DFT results

Task: estimate the r2SCAN+rVV10 shifted to the HSE06 gap result for K2SiAs2 (Ibam, #72).
Answer: calculated onset above band gap 0.43 eV, onset of direct absorption at 10 per μm 3.13 eV, direct absorption at 589 nm 0.59 per μm and efficiency of an ideal solar cell 0.5 μm thick by direct absorption 14.5 %

Q: What does r²SCAN give for Ca2Pd2Al (Immm, #71)?
A: The electrons per atom (filled shells, Pd 4d) is 9.5, the band centre from the Fermi level (filled shells, Pd 4d) is -3.34 eV, the electrons per atom (filled shells, Al 3p) is 2.6 and the band centre from the Fermi level (filled shells, Al 3p) is -2.50 eV.

Task: estimate the r2SCAN+rVV10 result for BaPd2Sb2 (P21/m, #11).
Answer: absorption of a small sphere in water (400 to 700 nm) 27 μm²/μm³ and absorption of a small sphere in water (700 to 1350 nm) 7.6 μm²/μm³

Measurements on C2H2Cl2N2PbS2 (P212121) find a volume of 17.56 Å³/atom (293 K, diffraction).
Q: What does r2SCAN+rVV10 give for C2H2Cl2N2PbS2 (P212121)?
A: The volume is 16.9 Å³/atom.

Q: What does r²SCAN give for TbNiIn (P-62m, #189)?
A: The states at the Fermi level per eV per atom of its element (Tb 5d) is 1.05, the states at the Fermi level per eV per atom of its element (Ni 3d) is 0.59, the states at the Fermi level per eV per atom of its element (In 5s) is 0.032 and the states at the Fermi level per eV per atom of its element (In 5p) is 0.87.

Q: What does r²SCAN give for CaSc3Pt4 (P4/mmm, #123)?
A: The mean interband ε2 from 800 to 2500 nm is 15.

Q: What does r²SCAN give for Rb3PbF7 (Cm, #8)?
A: The hole mass (at 4° from the normal to the ab plane) is 10 m_e and the hole mass (along b) is 20 m_e.

Task: estimate the r²SCAN result for La4Au3In (Pmm2, #25).
Answer: volume 28.9 Å³/atom

Task: estimate the r²SCAN result for Hf5Ru6In (Immm, #71).
Answer: mean Bader charge (Hf) 1.60 e, mean Bader charge (Ru) -1.39 e and mean Bader charge (In) 0.34 e

Q: What does r2SCAN+rVV10 give for La5YSe6 (C2/m)?
A: The mean Bader basin volume (La) is 23.4 Å³, the mean Bader basin volume (Y) is 16.5 Å³ and the mean Bader basin volume (Se) is 32.4 Å³.

Task: estimate the r2SCAN+rVV10 shifted to the HSE06 gap result for iridium(VI) fluoride (IrF6) (Pnma, #62).
Answer: onset of direct absorption at 1 per μm 3.01 eV, calculated onset above band gap 0.03 eV, onset of direct absorption at 10 per μm 3.11 eV, direct absorption at 589 nm 0.00 per μm and efficiency of an ideal solar cell 0.5 μm thick by direct absorption 3.1 %

Q: What does r²SCAN give for YCo3Si7 (R-3c)?
A: The permittivity at 633 nm (ε1) is 19 and the permittivity at 633 nm (ε2) is 24.